First-principles data

CaLa2C6 (P21/c), temperature: 300 / Boltzmann equation in PET-MAD, on a structure that the potential relaxed and DFT didn't / directionally averaged lattice contribution to the thermal conductivity at room temperature (MLFF + BTE): 2.57 W/m-K / phonon thermal conductivity in the direction of highest conductivity at room temperature from Boltzmann transport calculations with an ML potential: 2.93 W/m-K / LTC in the most thermally resistive direction at room temperature from the phonon Boltzmann equation with MLIP force constants: 2.11 W/m-K / ratio of κL along the most conductive direction to that along the least conductive at room temperature (Boltzmann transport, ML interatomic potential): 1.39 / directionally averaged lattice thermal conductivity κL of the isotopically pure crystal at room temperature from the phonon BTE with an ML potential: 2.57 W/m-K / MLIP-BTE average phonon linewidth normalized by frequency at room temperature: 3.38 %
IrPTe (Pbca), temperature: 300 / Boltzmann equation in PET-MAD, on a structure that the potential relaxed and DFT didn't / directionally averaged lattice contribution to the thermal conductivity at room temperature (MLFF + BTE): 28.53 W/m-K / phonon thermal conductivity in the direction of highest conductivity at room temperature from Boltzmann transport calculations with an ML potential: 34.64 W/m-K / LTC in the most thermally resistive direction at room temperature from the phonon Boltzmann equation with MLIP force constants: 20.75 W/m-K / ratio of κL along the most conductive direction to that along the least conductive at room temperature (Boltzmann transport, ML interatomic potential): 1.67 / directionally averaged lattice thermal conductivity κL of the isotopically pure crystal at room temperature from the phonon BTE with an ML potential: 30.82 W/m-K / off-diagonal share of the lattice thermal conductivity at room temperature in an MLIP-based BTE calculation: 0.49 %
spinel ZnGa₂O₄ (Fd-3m), temperature: 300 / Boltzmann equation in PET-MAD, on a structure that the potential relaxed and DFT didn't / directionally averaged lattice contribution to the thermal conductivity at room temperature (MLFF + BTE): 21.08 W/m-K / phonon thermal conductivity in the direction of highest conductivity at room temperature from Boltzmann transport calculations with an ML potential: 21.08 W/m-K / LTC in the most thermally resistive direction at room temperature from the phonon Boltzmann equation with MLIP force constants: 21.08 W/m-K / ratio of κL along the most conductive direction to that along the least conductive at room temperature (Boltzmann transport, ML interatomic potential): 1.00 / directionally averaged lattice thermal conductivity κL of the isotopically pure crystal at room temperature from the phonon BTE with an ML potential: 21.55 W/m-K / MLIP-BTE average phonon linewidth normalized by frequency at room temperature: 1.61 %; vs experiment: thermal conductivity = 19.46 W/(m K) (polycrystal, 295 K)
tetragonal Cu₂HgTiTe₄ (P-42m), temperature: 300 / Boltzmann equation in PET-MAD, on a structure that the potential relaxed and DFT didn't / directionally averaged lattice contribution to the thermal conductivity at room temperature (MLFF + BTE): 1.34 W/m-K / phonon thermal conductivity in the direction of highest conductivity at room temperature from Boltzmann transport calculations with an ML potential: 1.41 W/m-K / LTC in the most thermally resistive direction at room temperature from the phonon Boltzmann equation with MLIP force constants: 1.20 W/m-K / ratio of κL along the most conductive direction to that along the least conductive at room temperature (Boltzmann transport, ML interatomic potential): 1.18 / directionally averaged lattice thermal conductivity κL of the isotopically pure crystal at room temperature from the phonon BTE with an ML potential: 1.36 W/m-K / MLIP-BTE average phonon linewidth normalized by frequency at room temperature: 2.80 %
orthorhombic ScSI (Pmmn), temperature: 300 / Boltzmann equation in PET-MAD, on a structure that the potential relaxed and DFT didn't / directionally averaged lattice contribution to the thermal conductivity at room temperature (MLFF + BTE): 4.60 W/m-K / phonon thermal conductivity in the direction of highest conductivity at room temperature from Boltzmann transport calculations with an ML potential: 8.51 W/m-K / LTC in the most thermally resistive direction at room temperature from the phonon Boltzmann equation with MLIP force constants: 0.24 W/m-K / ratio of κL along the most conductive direction to that along the least conductive at room temperature (Boltzmann transport, ML interatomic potential): 34.80 / directionally averaged lattice thermal conductivity κL of the isotopically pure crystal at room temperature from the phonon BTE with an ML potential: 4.61 W/m-K / MLIP-BTE average phonon linewidth normalized by frequency at room temperature: 2.20 %
triclinic CsLiGa₂S₂Cl₄ (P1), temperature: 300 / Boltzmann equation in PET-MAD, on a structure that the potential relaxed and DFT didn't / directionally averaged lattice contribution to the thermal conductivity at room temperature (MLFF + BTE): 0.58 W/m-K / phonon thermal conductivity in the direction of highest conductivity at room temperature from Boltzmann transport calculations with an ML potential: 0.70 W/m-K / LTC in the most thermally resistive direction at room temperature from the phonon Boltzmann equation with MLIP force constants: 0.49 W/m-K / ratio of κL along the most conductive direction to that along the least conductive at room temperature (Boltzmann transport, ML interatomic potential): 1.43 / directionally averaged lattice thermal conductivity κL of the isotopically pure crystal at room temperature from the phonon BTE with an ML potential: 0.58 W/m-K / MLIP-BTE average phonon linewidth normalized by frequency at room temperature: 4.33 %
trigonal Rh₃SbS₆ (P-31c), temperature: 300 / Boltzmann equation in PET-MAD, on a structure that the potential relaxed and DFT didn't / directionally averaged lattice contribution to the thermal conductivity at room temperature (MLFF + BTE): 4.91 W/m-K / phonon thermal conductivity in the direction of highest conductivity at room temperature from Boltzmann transport calculations with an ML potential: 6.55 W/m-K / LTC in the most thermally resistive direction at room temperature from the phonon Boltzmann equation with MLIP force constants: 1.62 W/m-K / ratio of κL along the most conductive direction to that along the least conductive at room temperature (Boltzmann transport, ML interatomic potential): 4.04 / directionally averaged lattice thermal conductivity κL of the isotopically pure crystal at room temperature from the phonon BTE with an ML potential: 4.93 W/m-K / MLIP-BTE average phonon linewidth normalized by frequency at room temperature: 1.30 %
hexagonal AlBO₃ (P6₃22), temperature: 300, grain: 20 / Boltzmann equation in PET-MAD, on a structure that the potential relaxed and DFT didn't / directionally averaged lattice contribution to the thermal conductivity at room temperature (MLFF + BTE): 26.47 W/m-K / phonon thermal conductivity in the direction of highest conductivity at room temperature from Boltzmann transport calculations with an ML potential: 27.31 W/m-K / LTC in the most thermally resistive direction at room temperature from the phonon Boltzmann equation with MLIP force constants: 26.06 W/m-K / ratio of κL along the most conductive direction to that along the least conductive at room temperature (Boltzmann transport, ML interatomic potential): 1.05 / directionally averaged lattice thermal conductivity κL of the isotopically pure crystal at room temperature from the phonon BTE with an ML potential: 26.76 W/m-K / MLIP-BTE average phonon linewidth normalized by frequency at room temperature: 0.78 %
tetragonal MgAs₄ (P4₁2₁2), temperature: 300 / Boltzmann equation in PET-MAD, on a structure that the potential relaxed and DFT didn't / directionally averaged lattice contribution to the thermal conductivity at room temperature (MLFF + BTE): 3.75 W/m-K / phonon thermal conductivity in the direction of highest conductivity at room temperature from Boltzmann transport calculations with an ML potential: 4.02 W/m-K / LTC in the most thermally resistive direction at room temperature from the phonon Boltzmann equation with MLIP force constants: 3.22 W/m-K / ratio of κL along the most conductive direction to that along the least conductive at room temperature (Boltzmann transport, ML interatomic potential): 1.25 / directionally averaged lattice thermal conductivity κL of the isotopically pure crystal at room temperature from the phonon BTE with an ML potential: 3.76 W/m-K / MLIP-BTE average phonon linewidth normalized by frequency at room temperature: 1.33 %
Sm3O3(PO4) (C2/m), temperature: 300 / Boltzmann equation in PET-OMat, on a structure that the potential relaxed and DFT didn't / directionally averaged lattice contribution to the thermal conductivity at room temperature (MLFF + BTE): 2.37 W/m-K / phonon thermal conductivity in the direction of highest conductivity at room temperature from Boltzmann transport calculations with an ML potential: 2.75 W/m-K / LTC in the most thermally resistive direction at room temperature from the phonon Boltzmann equation with MLIP force constants: 1.70 W/m-K / ratio of κL along the most conductive direction to that along the least conductive at room temperature (Boltzmann transport, ML interatomic potential): 1.62 / directionally averaged lattice thermal conductivity κL of the isotopically pure crystal at room temperature from the phonon BTE with an ML potential: 2.38 W/m-K / MLIP-BTE average phonon linewidth normalized by frequency at room temperature: 1.89 %
tetragonal Ag₂CdSnTe₄ (I-4), temperature: 300 / Boltzmann equation in PET-MAD, on a structure that the potential relaxed and DFT didn't / directionally averaged lattice contribution to the thermal conductivity at room temperature (MLFF + BTE): 1.20 W/m-K / phonon thermal conductivity in the direction of highest conductivity at room temperature from Boltzmann transport calculations with an ML potential: 1.21 W/m-K / LTC in the most thermally resistive direction at room temperature from the phonon Boltzmann equation with MLIP force constants: 1.20 W/m-K / ratio of κL along the most conductive direction to that along the least conductive at room temperature (Boltzmann transport, ML interatomic potential): 1.01 / directionally averaged lattice thermal conductivity κL of the isotopically pure crystal at room temperature from the phonon BTE with an ML potential: 1.20 W/m-K / MLIP-BTE average phonon linewidth normalized by frequency at room temperature: 5.80 %
rhombohedral KAl₁₁O₁₇ (R3m), temperature: 300 / Boltzmann equation in PET-MAD, on a structure that the potential relaxed and DFT didn't / directionally averaged lattice contribution to the thermal conductivity at room temperature (MLFF + BTE): 6.48 W/m-K / phonon thermal conductivity in the direction of highest conductivity at room temperature from Boltzmann transport calculations with an ML potential: 8.05 W/m-K / LTC in the most thermally resistive direction at room temperature from the phonon Boltzmann equation with MLIP force constants: 3.34 W/m-K / ratio of κL along the most conductive direction to that along the least conductive at room temperature (Boltzmann transport, ML interatomic potential): 2.41 / directionally averaged lattice thermal conductivity κL of the isotopically pure crystal at room temperature from the phonon BTE with an ML potential: 6.49 W/m-K / MLIP-BTE average phonon linewidth normalized by frequency at room temperature: 1.32 %
TlGaSiO4 (Pna21), temperature: 300 / Boltzmann equation in PET-MAD, on a structure that the potential relaxed and DFT didn't / directionally averaged lattice contribution to the thermal conductivity at room temperature (MLFF + BTE): 0.81 W/m-K / phonon thermal conductivity in the direction of highest conductivity at room temperature from Boltzmann transport calculations with an ML potential: 0.88 W/m-K / LTC in the most thermally resistive direction at room temperature from the phonon Boltzmann equation with MLIP force constants: 0.74 W/m-K / ratio of κL along the most conductive direction to that along the least conductive at room temperature (Boltzmann transport, ML interatomic potential): 1.20 / directionally averaged lattice thermal conductivity κL of the isotopically pure crystal at room temperature from the phonon BTE with an ML potential: 0.81 W/m-K / MLIP-BTE average phonon linewidth normalized by frequency at room temperature: 5.10 %
tetragonal Be₆GeO₈ (P-42m), temperature: 300 / Boltzmann equation in PET-MAD, on a structure that the potential relaxed and DFT didn't / directionally averaged lattice contribution to the thermal conductivity at room temperature (MLFF + BTE): 64.44 W/m-K / phonon thermal conductivity in the direction of highest conductivity at room temperature from Boltzmann transport calculations with an ML potential: 70.80 W/m-K / LTC in the most thermally resistive direction at room temperature from the phonon Boltzmann equation with MLIP force constants: 51.71 W/m-K / ratio of κL along the most conductive direction to that along the least conductive at room temperature (Boltzmann transport, ML interatomic potential): 1.37 / directionally averaged lattice thermal conductivity κL of the isotopically pure crystal at room temperature from the phonon BTE with an ML potential: 67.87 W/m-K / MLIP-BTE average phonon linewidth normalized by frequency at room temperature: 0.31 %
monoclinic Sc₂Si₂O₇ (C2/m), temperature: 300 / Boltzmann equation in PET-MAD, on a structure that the potential relaxed and DFT didn't / directionally averaged lattice contribution to the thermal conductivity at room temperature (MLFF + BTE): 10.41 W/m-K / phonon thermal conductivity in the direction of highest conductivity at room temperature from Boltzmann transport calculations with an ML potential: 11.23 W/m-K / LTC in the most thermally resistive direction at room temperature from the phonon Boltzmann equation with MLIP force constants: 9.38 W/m-K / ratio of κL along the most conductive direction to that along the least conductive at room temperature (Boltzmann transport, ML interatomic potential): 1.20 / directionally averaged lattice thermal conductivity κL of the isotopically pure crystal at room temperature from the phonon BTE with an ML potential: 10.43 W/m-K / MLIP-BTE average phonon linewidth normalized by frequency at room temperature: 1.80 %; vs experiment: thermal conductivity = 9.3 W/(m K) (polycrystal, 295 K, steady-state thermoreflectance)
orthorhombic CuPdO₂ (Pmmm), temperature: 300 / Boltzmann equation in PET-MAD, on a structure that the potential relaxed and DFT didn't / directionally averaged lattice contribution to the thermal conductivity at room temperature (MLFF + BTE): 41.72 W/m-K / phonon thermal conductivity in the direction of highest conductivity at room temperature from Boltzmann transport calculations with an ML potential: 58.60 W/m-K / LTC in the most thermally resistive direction at room temperature from the phonon Boltzmann equation with MLIP force constants: 31.79 W/m-K / ratio of κL along the most conductive direction to that along the least conductive at room temperature (Boltzmann transport, ML interatomic potential): 1.84 / directionally averaged lattice thermal conductivity κL of the isotopically pure crystal at room temperature from the phonon BTE with an ML potential: 44.32 W/m-K / MLIP-BTE average phonon linewidth normalized by frequency at room temperature: 0.85 %
trigonal MgZnSeS (P3m1), temperature: 300 / Boltzmann equation in PET-MAD, on a structure that the potential relaxed and DFT didn't / directionally averaged lattice contribution to the thermal conductivity at room temperature (MLFF + BTE): 14.61 W/m-K / phonon thermal conductivity in the direction of highest conductivity at room temperature from Boltzmann transport calculations with an ML potential: 17.77 W/m-K / LTC in the most thermally resistive direction at room temperature from the phonon Boltzmann equation with MLIP force constants: 8.28 W/m-K / ratio of κL along the most conductive direction to that along the least conductive at room temperature (Boltzmann transport, ML interatomic potential): 2.15 / directionally averaged lattice thermal conductivity κL of the isotopically pure crystal at room temperature from the phonon BTE with an ML potential: 15.34 W/m-K / MLIP-BTE average phonon linewidth normalized by frequency at room temperature: 0.91 %
tetragonal HgGa₂SnP₄ (I-4), temperature: 300, grain: 50 / Boltzmann equation in PET-MAD, on a structure that the potential relaxed and DFT didn't / directionally averaged lattice contribution to the thermal conductivity at room temperature (MLFF + BTE): 9.96 W/m-K / phonon thermal conductivity in the direction of highest conductivity at room temperature from Boltzmann transport calculations with an ML potential: 10.62 W/m-K / LTC in the most thermally resistive direction at room temperature from the phonon Boltzmann equation with MLIP force constants: 8.64 W/m-K / ratio of κL along the most conductive direction to that along the least conductive at room temperature (Boltzmann transport, ML interatomic potential): 1.23 / directionally averaged lattice thermal conductivity κL of the isotopically pure crystal at room temperature from the phonon BTE with an ML potential: 10.47 W/m-K / MLIP-BTE average phonon linewidth normalized by frequency at room temperature: 0.59 %
orthorhombic BiInTeO₆ (Pna2₁), temperature: 300 / Boltzmann equation in PET-MAD, on a structure that the potential relaxed and DFT didn't / directionally averaged lattice contribution to the thermal conductivity at room temperature (MLFF + BTE): 2.91 W/m-K / directionally averaged lattice thermal conductivity κL of the isotopically pure crystal at room temperature from the phonon BTE with an ML potential: 2.92 W/m-K / MLIP-BTE average phonon linewidth normalized by frequency at room temperature: 2.00 % / off-diagonal share of the lattice thermal conductivity at room temperature in an MLIP-based BTE calculation: 11.25 % / 4ph share of the total scattering rate of heat-carrying phonons at room temperature (phonon BTE with an ML potential): 4.8 % / Λ50 at room temperature (phonon BTE, MLIP): 39.0 nm
rhombohedral CuCrS₂ (R3m), temperature: 300 / Boltzmann equation in PET-OMat, on a structure that the potential relaxed and DFT didn't / directionally averaged lattice contribution to the thermal conductivity at room temperature (MLFF + BTE): 2.30 W/m-K / phonon thermal conductivity in the direction of highest conductivity at room temperature from Boltzmann transport calculations with an ML potential: 2.60 W/m-K / LTC in the most thermally resistive direction at room temperature from the phonon Boltzmann equation with MLIP force constants: 1.70 W/m-K / ratio of κL along the most conductive direction to that along the least conductive at room temperature (Boltzmann transport, ML interatomic potential): 1.53 / directionally averaged lattice thermal conductivity κL of the isotopically pure crystal at room temperature from the phonon BTE with an ML potential: 2.30 W/m-K / MLIP-BTE average phonon linewidth normalized by frequency at room temperature: 7.70 %
LaSiAsO6 (P312), temperature: 300 / Boltzmann equation in PET-MAD, on a structure that the potential relaxed and DFT didn't / directionally averaged lattice contribution to the thermal conductivity at room temperature (MLFF + BTE): 10.71 W/m-K / phonon thermal conductivity in the direction of highest conductivity at room temperature from Boltzmann transport calculations with an ML potential: 11.97 W/m-K / LTC in the most thermally resistive direction at room temperature from the phonon Boltzmann equation with MLIP force constants: 8.19 W/m-K / ratio of κL along the most conductive direction to that along the least conductive at room temperature (Boltzmann transport, ML interatomic potential): 1.46 / directionally averaged lattice thermal conductivity κL of the isotopically pure crystal at room temperature from the phonon BTE with an ML potential: 10.73 W/m-K / MLIP-BTE average phonon linewidth normalized by frequency at room temperature: 1.16 %
AgAuSb2Te2 (Cc), temperature: 300 / Boltzmann equation in PET-MAD, on a structure that the potential relaxed and DFT didn't / directionally averaged lattice contribution to the thermal conductivity at room temperature (MLFF + BTE): 0.98 W/m-K / phonon thermal conductivity in the direction of highest conductivity at room temperature from Boltzmann transport calculations with an ML potential: 1.30 W/m-K / LTC in the most thermally resistive direction at room temperature from the phonon Boltzmann equation with MLIP force constants: 0.54 W/m-K / ratio of κL along the most conductive direction to that along the least conductive at room temperature (Boltzmann transport, ML interatomic potential): 2.41 / directionally averaged lattice thermal conductivity κL of the isotopically pure crystal at room temperature from the phonon BTE with an ML potential: 0.98 W/m-K / MLIP-BTE average phonon linewidth normalized by frequency at room temperature: 2.26 %
monoclinic Y₄Cu₂O₇ (C2/m), temperature: 300 / Boltzmann equation in PET-OMat, on a structure that the potential relaxed and DFT didn't / directionally averaged lattice contribution to the thermal conductivity at room temperature (MLFF + BTE): 5.39 W/m-K / phonon thermal conductivity in the direction of highest conductivity at room temperature from Boltzmann transport calculations with an ML potential: 5.89 W/m-K / LTC in the most thermally resistive direction at room temperature from the phonon Boltzmann equation with MLIP force constants: 5.02 W/m-K / ratio of κL along the most conductive direction to that along the least conductive at room temperature (Boltzmann transport, ML interatomic potential): 1.17 / directionally averaged lattice thermal conductivity κL of the isotopically pure crystal at room temperature from the phonon BTE with an ML potential: 5.43 W/m-K / MLIP-BTE average phonon linewidth normalized by frequency at room temperature: 2.31 %
monoclinic AlSiAsO₅ (C2/c), temperature: 300 / Boltzmann equation in PET-MAD, on a structure that the potential relaxed and DFT didn't / directionally averaged lattice contribution to the thermal conductivity at room temperature (MLFF + BTE): 5.32 W/m-K / phonon thermal conductivity in the direction of highest conductivity at room temperature from Boltzmann transport calculations with an ML potential: 7.56 W/m-K / LTC in the most thermally resistive direction at room temperature from the phonon Boltzmann equation with MLIP force constants: 2.66 W/m-K / ratio of κL along the most conductive direction to that along the least conductive at room temperature (Boltzmann transport, ML interatomic potential): 2.84 / directionally averaged lattice thermal conductivity κL of the isotopically pure crystal at room temperature from the phonon BTE with an ML potential: 5.33 W/m-K / off-diagonal share of the lattice thermal conductivity at room temperature in an MLIP-based BTE calculation: 8.86 %